Formula  Space group  System  Functional  Remark  Mean atomic volume [A^3/atom]  experiment
rhombohedral GaYCO  R-3m, no. 166  -1.5% uniaxial strain parallel to [1-100]  DFT (PBEsol)  -  13.3  -
monoclinic SnGa<sub>2</sub>Te<sub>4</sub>  C2/m, no. 12  -  DFT (PBEsol)  -  28.9  -
cubic LiNaTe  F-43m, no. 216  -  DFT (r2SCAN)  -  27.8  LiNaTe (Pnma): volume = 25.07 Å³/atom (diffraction)
monoclinic AcSr<sub>2</sub>NaTe<sub>2</sub>Se<sub>2</sub>  P2/m, no. 10  +1% uniaxial strain parallel to [010]  DFT (r2SCAN)  -  34.0  -
ZnThN2  Pmmn  -  rVV10+SOC  -  15.9  -
monoclinic Pt<sub>2</sub>NbTaS<sub>6</sub>Se<sub>2</sub>  Cm, no. 8  -  GFN1-xTB (tight binding)  doubtful: it relaxed to a cell whose proportions differ from the given one's by over 8%  17.0  -
tetragonal RuSrBa<sub>2</sub>Se<sub>6</sub>  I4/m, no. 87  -  SevenNet-l3i5 (machine-learned potential)  -  29.5  -
trigonal CaRbSbI<sub>6</sub>  P312, no. 149  -  DFT (r2SCAN)  -  48.7  -
Nb3Au2  I4/mmm  -1.2% biaxial strain in the (001) plane  DFT (LDA)  -  16.9  unstrained Nb3Au2 (I4/mmm): volume = 17.34 Å³/atom (diffraction)
tetragonal CoTi<sub>2</sub>  I4/mcm, no. 140  -  HSEsol  -  14.2  CoTi2 (Fd-3m): volume = 12.70 Å³/atom (diffraction)
Al2BiSbTe4  P2/m  -  DFT (r2SCAN)  -  28.4  -
KTlPb2Cl6  R3  -  DFT (r2SCAN)  -  33.5  -
tetragonal CuAu<sub>2</sub>PS<sub>4</sub>  I-4, no. 82  -  DFT (r2SCAN)  -  19.6  -
monoclinic Al<sub>2</sub>ZnGeN<sub>4</sub>  Pm, no. 6  -  DFT (PBEsol)  -  10.9  -
cubic CoMn<sub>3</sub>  Pm-3m, no. 221  -  PET-OMAD-S (machine-learned potential)  -  10.2  -
orthorhombic Cu<sub>2</sub>MgSiS<sub>4</sub>  Pmn2<sub>1</sub>, no. 31  -  PET-MAD-S 1.6 (machine-learned potential)  -  18.7  volume = 18.83 Å³/atom (293 K, diffraction)